With PBE0@PBE, we obtain for an isolated sheet of 4H-tin disulfide (4 layers) (remark: doubtful) an ionization potential of 7.52 eV. Experiment gives SnS2 (P-3m1) an ionisation energy of 6.44 eV (single crystal, 300 K, slight surface contamination, possible band bending, XPS).

Calculations on an isolated sheet of Bi2InSbTe6 in #6 (1 layer) with PBE+D3(BJ) (remark: doubtful) yield an ionization potential of 5.25 eV.

Calculations on D022 TaAl3 in I4/mmm with r2SCAN yield an enthalpy of formation of -0.37 eV atom⁻¹. As measured, it has a formation enthalpy of -95.3 kJ/mol (298 K, Knudsen effusion mass spectrometry).

With PBE, we obtain for the hcp yttrium (10-10) surface in #194 (12.5 Å film) a calculated band gap Eg of 0.00 eV. In the lab, bulk Y (α, P63/mmc) shows a band gap of 0 eV (a metal, no gap).

With MACE-MPA-0 (machine-learned potential), we obtain for the (001) surface of Rh in Fm-3m (11.5 Å film) a surface energy per unit area of 2.38 J/m2.

Calculations on a sheet of MoSSe in P-3m1 (2 layers) with rVV10 yield an ionization potential of 5.93 eV.

With r2SCAN, we obtain for Y2Sc2InGa2N7 in #44 an average volume per atom of 12.0 Å^3/atom.

With HSE06@PBE, we obtain for the wurtzite indium phosphide (11-20) surface (10.4 Å film) a calculated band gap Eg of 1.92 eV. Experimentally, InP (P63mc) has a band gap of 1.42 eV (nanostructure, 300 K, photoluminescence).

With PBEsol, we obtain for the (100) surface plane of SrRuO3 (SRO) in #62 (5.5 Å film) a nearest-neighbor distance averaged over all atoms of 2.020 Å, a slab thickness between the outermost nuclei of 4.995 Å and a closest atom–atom distance of 1.858 Å.

Calculations on Br substituting for Te (next to 6 Ge) in Ge2SbGaTe5 in P3m1 (20% Br) with rev-vdW-DF2 yield a lattice parameter a of 4.176 Å, a lattice parameter c of 17.32 Å, a mean dopant-site bond length (CN = 6) of 3.115 Å and a relative change in volume per atom of 2.348 %.

Calculations on the LaNiSi (110) surface in #109 (7.4 Å film) with PBE yield a surface energy per unit area of 1.12 J/m2.

Calculations on the (110) surface of NaAlAsI in Fmmm (11.7 Å film) with HSE06@PBE yield a calculated band gap Eg of 1.29 eV.

With HSE06@PBE, we obtain for the Al5P3As2 (010) surface in #44 (9.8 Å film) an ionization potential of 6.06 eV.

Calculations on the (010) surface of In3GaTe4 in P-1 (13.9 Å film) with PBEsol yield a surface energy per unit area of 0.36 J/m2.

Calculations on a neutral Cu interstitial in SrCd2As2 in P-3m1 (under +1.2% of biaxial strain in the (0001) plane (on the ordered crystal's own axes), 30-atom cell, from the pure elements) with PBEsol (remark: doubtful) yield an energy of formation of 1.26 eV.

With PBEsol, we obtain for N_O (site 3 of 3) in Ta2O5 (tantalum pentoxide) in #65 (under +0.8% of biaxial strain in the (001) plane, 5% N) a lattice parameter a of 3.870 Å, a unit cell dimension b of 13.11 Å, a lattice parameter c of 3.864 Å, a mean dopant-site bond length (CN = 2) of 1.944 Å and a relative change in volume per atom of 0.198 %.

With r2SCAN+D3(BJ), we obtain for an isolated sheet of Mo2S3Te in #8 (1 layer) a nearest-neighbor distance averaged over all atoms of 2.451 Å, a thickness d from the bottommost to the topmost atom of 3.485 Å, a lattice parameter a of 3.260 Å and a unit cell dimension b of 5.611 Å.

With PBE+D3(BJ), we obtain for a sheet of rhombohedral BiI3 in R-3 (2 layers) an EA of 3.93 eV.

Calculations on an isolated sheet of Mo2SSe3 in #10 (1 layer) with r2SCAN+D3(BJ) (remark: doubtful) yield an ionization potential of 5.83 eV.

With PBEsol, we obtain for Ga_Al (next to 6 Al, 6 Ni and 1 Pt) in PtNi3Al4 in #146 (25% Ga) a density of states within about 0.4 eV of the Fermi energy of 0.267 states/eV per atom.

Calculations on the rock salt lead selenide (001) surface (18.3 Å film) with PBEsol yield an EA of 3.80 eV. In experiments on PbSe (Fm-3m), the electron affinity is 4.2 eV.

With r2SCAN, we obtain for the (110) surface of zinc-blende SiGe in F-43m (7.9 Å film, hydrogen-capped) an ionization potential of 4.74 eV.

With LDA, we obtain for neutral Vac_Se in MnSe (manganese selenide) in #166 (28-atom cell, Se-rich) (remark: doubtful: it includes the strain energy of another functional's geometry) an energy of formation of 2.75 eV.

With vdW-DF-C09, we obtain for the Ni2MnGa (100) surface in #139 (3.7 Å film) a magnetization M of 1.11 μB/atom.